compound	space group	system	theory	calculated bandgap energy [eV]	observed
In3Ga2Te5	I4/mmm	(001) surface, 15.0 Å film	HSE12	0.0	-
TiAs	P213	(001) surface, 5.0 Å film	PBEsol	0.0	bulk TiAs (P63/mmc): band gap 0 eV (metallic, no gap)
Pd₃RuSc₄(110) slab	P4/mmm, #123	9.1 Å film	HSE06	0.0	-
ordered Hf₀.₅Zr₀.₅TaSi(100) slab	I4mm, #107	7.6 Å film	HSE06	0.0	-
AlZnMg₃(001) slab	C2/m, #12	8.3 Å film	HSE06	0.0	-
CaNbRh2	P4/mmm	(110) surface, 8.9 Å film	r²SCAN+D3(BJ)	0.0	-
Zn4Te3Se	I4mm	-	HSE06	1.7	-
ordered Ga₀.₅Al₀.₂₅In₀.₂₅As₀.₅Sb₀.₅	C2/m, #12	-	OFR2	0.0	-